compound, symmetry, case, method, remark, result, measured
Ag2Ba2CTe, P-6m2, -, revPBE+D3(BJ), without LO-TO splitting, maximum zone-center phonon frequency (no LO-TO splitting) 210 cm-1, -
Nb3TaN4, R-3m, -, revTPSS, -, cell volume per atom 10.7 A^3/atom, -
Y2ScInN4, I-4m2, -, r2SCAN+D3(BJ), doubtful, harmonic mean of the directional hole effective masses 0.447 m0, -
nickel thiophosphate (NiPS3), C2/m, uniaxial [010] strain of +1.2%, DFT (LDA), not the ground state, density of states within about 0.2 eV of the Fermi energy 0.628 states/eV per atom; maximum spin magnetic moment on a single atom 0.000 μB, "unstrained NiPS3 (monoclinic layered honeycomb, C2/m): ordered moment = 1.05 μB (for Ni, quoted from earlier experiment)"
Pb4SiIBr3, P-43m, -, DFT (LDA), -, ΔEf -0.17 eV atom⁻¹, -
PtCoFe, Imm2, uniaxial [010] strain of +1%, DFT-PBEsol, -, net magnetization 1.57 μ_B/atom, -
Nb4GeC3, P-43m, -, WC, without LO-TO splitting, maximum zone-center phonon frequency (no LO-TO splitting) 655 cm-1, -
W6TlO18, P6mm, -, DFT-PBEsol, -, cell volume per atom 14.5 A^3/atom, -